Calculated properties

Measurements on Pd3Sn (Pm-3m) find a = 3.976 Å (single crystal, powder X-ray diffraction). Within r²SCAN+D4, L12 Pd3Sn in Pm-3m is found to have an a-axis lattice constant of 3.989 Å. Measurements on SnO2 (P42/mnm) find a bulk modulus of 212.3 GPa (single crystal, 298 K, ultrasonic pulse superposition). Within rVV10, rutile tin dioxide is found to have a K0 of 171 GPa. In experiments on ZrAl2 (P63/mmc), the formation enthalpy is -168.9 kJ/mol (C14 Laves, MgZn2 type (hP12), 298 K, solution calorimetry in liquid Al). C14 zirconium dialuminide was studied in optB88-vdW, where its formation energy per atom equals -0.54 eV per atom. Pb3Bi(PO4)3 in Cc was studied in DFT (PBE), where its formation energy per atom equals -1.90 eV per atom. NaNO2 in Imm2 was studied in DFT (PBEsol), where its ω_max(Γ) with LO-TO splitting equals 1365 cm⁻¹. Within SCAN, orthorhombic chrome carbide is found to have a stiffness matrix element C33 of 421 GPa, a stiffness matrix element C44 of 212 GPa and a stiffness matrix element C66 of 227 GPa. 2H-tungsten diselenide was studied in HSE06+D3, where its ω_max(Γ) with LO-TO splitting equals 329 cm⁻¹. Within PBE+U, BaMn2Sb2 in I4/mmm (remark: in its own antiferromagnetic order) is found to have a magnetic moment of 0.00 Bohr magnetons per atom. In the lab, K3CdB5O10 (P21/c) shows a volume of 13.75 Å³/atom (296 K, diffraction). K3CdB5O10 in P21/c was studied in revTPSS (remark: it relaxed far from the starting structure), where its mean atomic volume equals 14.7 Å³/atom. Experimentally, MnS (F-43m) has an ordered moment of 5 μB (β, for Mn, 4.7 K). Within r2SCAN meta-GGA, beta-manganese sulfide in F-43m is found to have a spin magnetic moment of Mn of 4.12 μB. As measured, Na2Ga2GeS6 (Fdd2) has a band gap of 3.29 eV (orthorhombic). Na2Ga2GeS6 in Fdd2 (at the r²SCAN equilibrium geometry) was studied in DD-r²SCANH with spin-orbit coupling, where its calculated smallest direct gap equals 4.75 eV. Experiment gives Sr2TiO4 (I4/mmm) a volume of 13.58 Å³/atom (diffraction). Ruddlesden-Popper strontium orthotitanate was studied in PBE+D3, where its mean atomic volume equals 13.6 Å³/atom. In experiments on TbFeO3 (Pnma), the static permittivity is 20.5 (orthorhombic perovskite, single crystal, along a, 300 K, infrared reflectivity fit). Within BLYP, orthorhombic perovskite terbium orthoferrite is found to have an ε(0) of 66.4. Within r2SCAN meta-GGA, body-centered cubic tantalum is found to have a magnetic moment of 0.00 Bohr magnetons per atom. As measured, AlAs (F-43m) has an electronic permittivity of 8.16 (zincblende). zincblende aluminum arsenide was studied in revPBE, where its high-frequency dielectric constant equals 9.42. EuPd2Si2 in I4/mmm was studied in RPBE (remark: in its own antiferromagnetic order), where its magnetic moment equals 0.00 Bohr magnetons per atom.